{"compound": "Cd3ZnS2Te2", "space_group": "P3m1", "system": "(11-20) surface, 8.5 Å film", "method": "N12-SX", "calculated E_gap [eV]": 2.48}
{"compound": "ordered AgSe0.5S1.5", "space_group": "Cc, #9", "method": "PBEsol", "calculated E_gap [eV]": 1.03}
{"compound": "Fe2V6Zr", "space_group": "C2/m, #12", "method": "HSE06", "calculated E_gap [eV]": 0.00}
{"compound": "PdRh2Ir4Cr", "space_group": "P-4m2, #115", "method": "LDA", "calculated E_gap [eV]": 0.00}
{"compound": "Ni3Ge2", "space_group": "Pmma, #51", "method": "HSEsol", "calculated E_gap [eV]": 0.00}
{"compound": "CaBa2TeO6", "space_group": "Fm-3m, #225", "system": "(110) surface plane, 8.9 Å thick", "method": "PBEsol", "calculated E_gap [eV]": 2.40}
{"compound": "Hf2Sr2PbBaS8", "space_group": "Amm2, #38", "method": "HSE06", "calculated E_gap [eV]": 1.61}
{"compound": "Au3Pd3Mg", "space_group": "P63/m, #176", "system": "(10-11) surface plane, 7.6 Å thick", "method": "r2SCAN+D3(BJ)-ATM", "calculated E_gap [eV]": 0.00}
{"compound": "Ga3RhIr2Zr3", "space_group": "P-62m, #189", "method": "HISS", "calculated E_gap [eV]": 0.00}
{"compound": "Al2CuRh", "space_group": "Cmme, #67", "method": "HSE12s", "calculated E_gap [eV]": 0.00}
{"compound": "AgCoHf4", "space_group": "P4/mmm, #123", "system": "(110) surface plane, 8.9 Å thick", "method": "HSE06", "calculated E_gap [eV]": 0.00}
{"compound": "Al3V5", "space_group": "I4/mmm, #139", "system": "(100) surface plane, 5.5 Å thick", "method": "r2SCAN", "calculated E_gap [eV]": 0.00}
{"compound": "PtAg2Cu4", "space_group": "R3m", "system": "(11-20) surface, 6.8 Å film", "method": "HISS", "calculated E_gap [eV]": 0.00}
{"compound": "TiZr2Se3Te3", "space_group": "Cm, #8", "system": "ultrathin sheet, 2-layer stack", "method": "HSE06+D3(BJ)", "calculated E_gap [eV]": 0.00}
{"compound": "ordered In0.75Ga0.25N", "space_group": "I-42m, #121", "method": "r2SCANh", "calculated E_gap [eV]": 0.85}
{"compound": "scandium(III) phosphate", "space_group": "Cmcm, #63", "method": "HSE06", "calculated E_gap [eV]": 5.43, "expt.": "ScPO4 (I41/amd): optical gap = 7.5 eV (powder, exciton peak in VUV luminescence excitation spectrum)"}
{"compound": "Th2NSbO", "space_group": "I-4m2, #119", "system": "(100) surface plane, 12.0 Å thick", "method": "HSE06", "calculated E_gap [eV]": 0.00}
{"compound": "Au4Ca3Ge2", "space_group": "C2/m, #12", "method": "HSE06", "calculated E_gap [eV]": 0.00}
{"compound": "In4CoFe3Ti8", "space_group": "P1, #1", "method": "HSE03", "calculated E_gap [eV]": 0.00}
{"compound": "Fe2Si8As3P5", "space_group": "P1, #1", "method": "HSE06", "calculated E_gap [eV]": 1.81}
{"compound": "ZnYSbO", "space_group": "P4/nmm, #129", "system": "(100) surface plane, 4.0 Å thick", "method": "HSE06", "calculated E_gap [eV]": 1.09}
{"compound": "In2Ga6AsPBi6", "space_group": "Imm2, #44", "method": "r2SCAN", "calculated E_gap [eV]": 0.00}
{"compound": "CdZn2S2Se", "space_group": "R3m", "system": "(11-20) surface, 3.9 Å film", "method": "HSE06", "calculated E_gap [eV]": 3.62}
{"compound": "Ga2Te2S3", "space_group": "C2/m, #12", "method": "revM06", "calculated E_gap [eV]": 2.42}